First-principles data

According to MS2, claudetite (As2O3) (P21/c) has an energy of formation of -1.29 eV per atom. Experiment gives As2O3 (P21/c) a formation enthalpy of -654.8 kJ/mol (claudetite (monoclinic)).
At the RPBE level, β-Ag2Te (P21/c) shows an energy of formation of -0.07 eV per atom. As measured, Ag2Te (P21/c) has a formation enthalpy of -36 kJ/mol (monoclinic, 298 K).
At the MS2 level, BaMnO3 (P63mc) shows an energy of formation of -2.55 eV per atom.
At the PBEsol level, LiIO3 (P63) shows an energy of formation of -1.00 eV per atom. In the lab, it shows a formation enthalpy of -503 kJ/mol (298 K).
At the PET-OMATPES (a learned potential that was trained on r²SCAN), at its own relaxed structure and not DFT's level, rock-salt LaSe shows an energy of formation of -2.28 eV per atom. In experiments on it, the formation enthalpy is -405 kJ/mol (cubic, 298 K).
According to r2SCAN, Ti3O5(OH)2 (C2/m) has an energy of formation of -2.67 eV per atom.
At the rev-vdW-DF2 level, C15 ScCo2 shows an energy of formation of -0.38 eV per atom. Experiment gives ScCo2 (Fd-3m) a formation enthalpy of -97.5 kJ/mol (give or take 0.022, by direct synthesis calorimetry).
According to r²SCAN0, wurtzite MgTe has an energy of formation of -1.16 eV per atom. In the lab, it shows a formation enthalpy of -209.3 kJ/mol, or -1.085 eV/atom (wurtzite, 298 K).
At the PBE level, Li2In2GeS6 (Cc) shows an energy of formation of -0.77 eV per atom.
According to optB88-vdW, Li3Al2 (R-3m) has an energy of formation of -0.24 eV per atom.
According to PBE+D3, LBO (LiB3O5) has an energy of formation of -2.44 eV per atom. In the lab, LiB3O5 (Pna21) shows a formation enthalpy of -1113.7 kcal/mol for Li2B6O10, or -2.683 eV/atom (polycrystal, 298 K, solution calorimetry).
According to optB88-vdW, LuCoC2 (Amm2) has an energy of formation of -0.41 eV per atom.
According to vdW-DF3-opt2, RuGa2 (Fddd) has an energy of formation of -0.36 eV per atom. In experiments on RuGa2 (Fddd), the formation enthalpy is -123 kJ/mol (give or take 0.017, by direct synthesis calorimetry).
At the HSEsol level, CeIr2 (Fd-3m) shows an energy of formation of -0.84 eV per atom.
According to optB86b-vdW, K2Si4O9 wadeite has an energy of formation of -2.77 eV per atom. Experimentally, K2Si4O9 (phase not stated) has a formation enthalpy of -1035 kcal/mol (298 K, crystalline, from the elements).
According to BLYP, ZnGa2O4 spinel has an energy of formation of -1.76 eV per atom.
At the r²SCAN0 level, Tl6SI4 (P4/mnc) shows an energy of formation of -0.74 eV per atom. Experiment gives Tl6SI4 (P4/mnc) a formation enthalpy of -595.1 kJ/mol (298 K, EMF).
According to rev-vdW-DF2, C15 ZrMo2 has an energy of formation of -0.13 eV per atom. Experimentally, it has a formation enthalpy of -17.4 kJ/mol (powder, high-temperature direct synthesis calorimetry).
At the PBEsol level, spinel ZnCr2Se4 shows an energy of formation of -0.54 eV per atom.
According to optB88-vdW, rock-salt TmAs (Fm-3m) has an energy of formation of -1.59 eV per atom. Measurements on it find a formation enthalpy of -72.8 kcal/mol (NaCl structure).
At the PBEsol level, CaI2 (P-3m1) shows an energy of formation of -1.62 eV per atom. Experimentally, it has a formation enthalpy of -535 kJ/mol (298 K).
According to revTPSS, RhSi (P21/c) has an energy of formation of -0.91 eV per atom. When RhSi (P213) is measured, the formation enthalpy is -122.17 kJ/mol.
According to revPBE, alpha-TeO2 (P41212) has an energy of formation of -0.84 eV per atom. In the lab, it shows a formation enthalpy of -321 kJ/mol (298 K).
According to HSE06, lillianite (Pb3Bi2S6) (remark: it relaxed far from the starting structure) has an energy of formation of -0.46 eV per atom.